DFT results

Q: What does r2SCAN meta-GGA give for YAG (Y₃Al₅O₁₂) in Ia3̄d?
A: The ΔH_f is -3.57 eV per atom.
When Y3Al5O12 (Ia-3d) is measured, the formation enthalpy is -7177 kJ/mol (298 K, calorimetry).

Q: What does SCAN give for KSb (potassium antimonide) in P2₁/c?
A: The ΔH_f is -0.52 eV per atom.
In the lab, it shows a formation enthalpy of -83 kJ/mol (298 K, thermochemical tables).

Task: estimate the BEEF-vdW, with its ensemble's spread result for Heusler Ru₂MnGe.
Answer: ΔH_f -0.29 eV per atom

Q: What does RPBE give for OsGe₂ (osmium germanide) in C2/m?
A: The ΔH_f is -0.04 eV per atom.